YbNi2 (Fd-3m): theory against experiment

### Curie temperature
| source | value | notes |
|---|---|---|
| r²SCAN | 103 K | calculated |
| measured | 9 K | for Yb, of the Yb moments, by SQUID magnetometry, on a polycrystal |

### Lattice constant a
| source | value | notes |
|---|---|---|
| GGA-PBEsol | 7.001 Å | calculated |
| measured | 7.06 Å | C15 Cu2Mg type |
| measured | 7.099 Å | diffraction |

### Formation energy
| source | value | notes |
|---|---|---|
| r²SCAN | -0.316 eV/atom | calculated |
| measured | -96.01 kJ/mol, or -0.3317 eV/atom | formation enthalpy, Knudsen effusion vapour pressures |